Calculated properties

compound; symmetry; case; theory; result; measured
KCdSb; P4/nmm; -; r²SCAN+rVV10; volume 31.4 Å³/atom; -
Li2Ca(SO4)2; C2/c; -; hybrid DFT (HSE06); computed least direct gap 8.05 eV; -
BaRh2P2; I4/mmm; -; optB86b-vdW; formation energy -1.00 eV/atom; -
PaSnN3; R3c; -; r²SCAN, of the electrons alone, at long wavelengths; "refractive index 3.000; birefringence 0.080"; -
Ge3Br2Cl4; P-1; -; r²SCAN+rVV10; "density 3.43 g/cm³; energy above competing phases 40 meV/atom; cohesive energy 3.06 eV/atom"; -
TaTlP2; I4/mcm; -; r²SCAN+rVV10; formation energy 0.01 eV/atom; -
TlAgZnTe2; I-4m2; -; r²SCAN+rVV10; "density 7.58 g/cm³; energy above competing phases 84 meV/atom; cohesive energy 2.72 eV/atom"; -
Rb6HgS4; P6_3mc; -; hybrid DFT (HSE06); computed band gap 2.55 eV; -
AcBr2Cl; Cmcm; -; DD-r²SCANH with spin-orbit coupling; computed band gap 5.91 eV; -
SbOBr; Pnma; -; r²SCAN+D4; "density 4.85 g/cm³; energy above competing phases 21 meV/atom"; -
TbOCl; R-3m; -; r²SCAN+rVV10; volume 19.4 Å³/atom; -
GaSbO4; Cmmm; gap: HSE06, wavelength: 589, thickness: 500; an independent-particle absorption spectrum (r²SCAN, shifted to HSE06's gap); Abbe number 35.8; -
KTaP2O6(P2O7); P2_12_12_1; -; DFT (r2SCAN); net magnetic moment 0.00 μB/atom; -
AgGaTeSe; Pna2_1; -; r²SCAN+rVV10; "hole mass in the heaviest direction 1.81 mₑ; holes' distance to the next band at their edge 0.04 eV; electrons' least distance to the next band, among the states near their edge 0.87 eV; holes' least distance to the next band, among the states near their edge 0.01 eV; distance from the electrons' edge to the other spin's 0.00 eV; distance from the holes' edge to the other spin's 0.00 eV"; -
KZnP3O9; P-6c2; -; at 0 K, r²SCAN; "largest clamped Pockels coefficient r 0.09 pm/V; largest clamped n³r over the permittivity along the field 0.06 pm/V; clamped n³r in the best direction 0.4 pm/V"; -
Y2CS; R-3m; -; hybrid DFT (HSE06); computed least direct gap 0.74 eV; -
TlNiO3; P21/c; -; r²SCAN+U; formation energy -0.89 eV/atom; -
LaAu2In2; I4/mmm; -; DFT (PBEsol); formation energy -0.61 eV/atom; -
BaAg2CuTe3; C2/m; -; DFT (PBEsol); "density 7.32 g/cm³; states at Fermi level 0.09 per eV per atom"; -
K2O; P4_2/mnm; -; an independent-particle absorption spectrum (r²SCAN, shifted to HSE06's gap); "birefringence at 589 nm 0.292; refractive index at 589 nm 1.99; computed height of the onset of absorption above the band gap 0.21 eV"; -
Ba2YAgO5; P4/mmm; -; DFT (r2SCAN); formation energy -2.46 eV/atom; -
SrAl5; P6/mmm; -; DFT (PBE); net magnetic moment 0.00 μB/atom; -
M'-type YTaO4; -; -; hybrid DFT (HSE06); "computed least direct gap 6.15 eV; density 7.54 g/cm³; energy above competing phases -61 meV/atom"; "YTaO4 (C2/c): optical gap = 5.0 eV (single crystal, absorption edge from Tauc plots of polarized transmittance); YTaO4 (M' monoclinic, P2/c): density = 7.55 g/cm³ (lightly doped phosphor)"
ThSbN; I4/mmm; -; DFT (r2SCAN); formation energy -1.47 eV/atom; -